Calculated properties

Calculations on AsEuO4 [I4_1/amd, No. 141] with the Hubbard-I limit (on PBEsol, with multiplets scaled to measurement) yield a CT energy (filled bands → 4f) of 3.6 eV and a rare-earth valence (Hubbard-I) of 3.
Measurements on Br2Sr (P4/n) find a formation enthalpy of -716 kJ/mol, or -2.47 eV/atom (298 K). Calculations on Br2Sr [C2/m, No. 12] with DFT-r2SCAN yield a formation enthalpy of -2.40 eV per atom.
Calculations on CdFeS2 [R-3m, No. 166] with DFT-r2SCAN yield a largest local moment of 3.43 μ_B, a magnetic polarization J of 0.00 T and an E(lowest non-FM order) − E(FM) of -103 meV per magnetic atom.
With DFT-r2SCAN, we obtain for Al4ScV [F-43m, No. 216] a mean atomic volume of 16.5 Å3/atom.
Calculations on D019 Ir3Mo with DFT-r2SCAN yield a magnetization M of 0.00 μB/atom.
With r²SCAN+U, we obtain for elpasolite CrF6KRb2 a magnetization M of 0.30 μB/atom.
With DFT-r2SCAN, we obtain for GaAlAs2 [P-4m2] a ρ of 4.49 g/cc, a decomposition energy (negative if stable) of 2 meV per atom and an atomization energy per atom of 3.58 eV per atom.
With derived from the RPA on formation and cohesion (on PBEsol's orbitals), we obtain for CsN2V [Fd-3m, No. 227] a formation energy per nitrogen atom in the random phase approximation of -1.44 eV.
With DFT-PBE, we obtain for B6BeZr [Fm-3m, No. 225] a formation enthalpy of 2.05 eV per atom.
When C2Na2 (I41/acd) is measured, the volume is 18.12 Å³/atom (diffraction). With DFT-r2SCAN, we obtain for C2Na2 [I4_1/acd, No. 142] a mean atomic volume of 17.7 Å3/atom.
With r²SCAN+D4, we obtain for Hg2OCl [P-1] a formation enthalpy of -0.55 eV per atom.
With DFT-HSE06, we obtain for LuO8RbS2 [P-3m1, No. 164] a calculated band gap of 7.38 eV.
Calculations on CrLa2O4 [I4/m, No. 87] with r²SCAN+U yield a magnetization M of 0.00 μB/atom.
Calculations on O6ReSr2Tc [I4/m, No. 87] with DFT-r2SCAN yield a ρ of 7.42 g/cc, a decomposition energy (negative if stable) of 26 meV per atom and an atomization energy per atom of 5.82 eV per atom.
Calculations on Ga2GdPd [Cmcm, No. 63] with DFT-PBE yield a formation enthalpy of -0.79 eV per atom.
Calculations on As2Ba2Zn [Ibam, No. 72] with an optimally tuned hybrid (PBE-based) yield a tuned short-range Fock exchange fraction α of 26.4 % and a spread of the WF selected for tuning of 3.87 Å².
With DFT-HSE06, we obtain for BiF6Li3 [Pmn2_1, No. 31] a calculated band gap of 6.45 eV.
Measurements on NiTiO3 (R-3) find a density of 5.08 g/cm³. Calculations on ilmenite NiTiO3 [R-3] with DFT-r2SCAN yield a ρ of 5.13 g/cc, a decomposition energy (negative if stable) of -13 meV per atom and an atomization energy per atom of 6.05 eV per atom.
Calculations on Br2Cl2MnRb [R-3, No. 148] with DFT-PBE yield a mean atomic volume of 32.1 Å3/atom.
Calculations on As2Ba2S6Sn [P-3, No. 147] with DFT-r2SCAN yield a formation enthalpy of -1.09 eV per atom.
Calculations on OSeZr [P2_13, No. 198] with DFT-r2SCAN yield a calculated band gap of 2.36 eV.
With DFT-HSE06, we obtain for Cl2F4Ir [P-1, No. 2] a calculated band gap of 2.03 eV.
Calculations on RuAs [Pnma] with DFT-r2SCAN yield a magnetization M of 0.00 μB/atom.
Calculations on MoNa3O5Sc [C2/m, No. 12] with DFT-r2SCAN yield a magnetization M of 0.00 μB/atom.
Calculations on Ta5NiP2 [Ima2] with DFT-r2SCAN yield a calculated band gap of 0.00 eV.
Calculations on BiF6K2Na [Fm-3m, No. 225] with DFT-r2SCAN yield a formation enthalpy of -2.80 eV per atom.
Calculations on GdGe2Ir [Immm, No. 71] with DFT-r2SCAN yield a mean atomic volume of 19.2 Å3/atom.
Calculations on RuSe3Th [Pnma, No. 62] with r²SCAN+rVV10 yield a bulk modulus K of 100 GPa.
Calculations on Na2Cu(OH)4 [P21/c] with DFT-HSE06 yield a calculated E_g (direct) of 4.17 eV.
Calculations on Rb2NaTlCl6 [Fm-3m] with DFT-HSE06 yield a calculated E_g (direct) of 3.24 eV.
Calculations on CeIrPt2 [P4/mmm, No. 123] with DFT-r2SCAN yield a formation enthalpy of -0.83 eV per atom.
Calculations on LuPaRh2 [P21/c] with DFT-r2SCAN yield a formation enthalpy of -0.92 eV per atom.